According to revPBE+D3, LuNi (space group Pnma, #62) has a formation energy of -0.4 eV/atom. Experimentally, it has a formation enthalpy of -95 kJ/mol (give or take 0.023, by high-temperature direct synthesis calorimetry).
At the HSEsol level, Pd2In3 (space group P-3m1) shows an atomic volume of 19 Å3/atom.
At the vdW-DF2 level, Ni2Sc (space group Fd-3m, #227) shows an a-axis length of 7.052 Å. When it is measured, a = 6.926 Å (C15 Cu2Mg type).
According to HSEsol, chalcopyrite manganese germanium diarsenide has a Mn spin magnetic moment ms of 4.26 μ_B.
At the r2SCAN level, anti-CdCl2-type diyttrium carbide shows a length of lattice vector c of 18.407 Å. Measurements on it find a = 3.616, c = 17.965 Å.
At the r2SCAN level, ClInS4Sb2 (space group C2/m, #12) shows an atomic volume of 25 Å3/atom. Experiment gives it a volume of 24.32 Å³/atom (293 K, diffraction).
At the r2SCAN level, Cs2CuNbSe4 (space group Fddd, #70) shows an a-axis length of 5.794 Å, a lattice parameter b of 14.748 Å and a length of lattice vector c of 25.808 Å. In experiments on Cs2CuNbSe4 (Fddd), a = 5.804, b = 14.486, c = 25.418 Å (293 K, diffraction, on the paper's own axes).
According to RPA, MgO (space group Fm-3m) (on the r2SCAN structure) has a formation energy of -3.1 eV/atom. Experiment gives it a formation enthalpy of -601.7 kJ/mol (298 K, Kubaschewski thermochemical tables).
According to BLYP, CsCl-type MgY has an effective isotropic shear modulus μ of 17.7 GPa, an isotropic Young's modulus of 46.1 GPa, an effective isotropic Poisson ratio of 0.299, an elastic tensor component C11 of 47.2 GPa, an elastic tensor component C12 of 33.8 GPa and an elastic tensor component C13 of 33.8 GPa. Measurements on it find a shear modulus of 26.8 GPa (Voigt average from measured stiffnesses), a C11 of 53.3 GPa and a C12 of 36.4 GPa.
According to vdW-DF3-opt2, ytterbium hexaboride (space group Pm-3m, #221) has a net magnetic moment μ of 0.0 Bohr magnetons per atom.
At the RPA level, B2 RuAl (space group Pm-3m) (on the r2SCAN structure) shows a formation energy of -0.7 eV/atom. In the lab, RuAl (Pm-3m) shows a formation enthalpy of -120 kJ/mol.
At the r2SCAN level, C40 chromium disilicide shows an a-axis length of 4.365 Å and a length of lattice vector c of 6.314 Å. In experiments on it, a = 4.431, c = 6.371 Å (hexagonal).
According to B3LYP, monazite europium phosphate has a theoretical band-gap energy of 2.8 eV.
According to LDA, LaRu4P12 (space group Im-3) has a formation energy of -0.8 eV/atom.
According to PBE+D3, B2 ZrCo (space group Pm-3m) has a formation energy of -0.3 eV/atom. Experiment gives ZrCo (Pm-3m) a formation enthalpy of -71.6 kJ/mol (298 K, direct synthesis calorimetry).
At the vdW-DF-cx level, α-divanadium carbide shows an atomic volume of 11 Å3/atom. As measured, it has a volume of 10.99 Å³/atom (diffraction).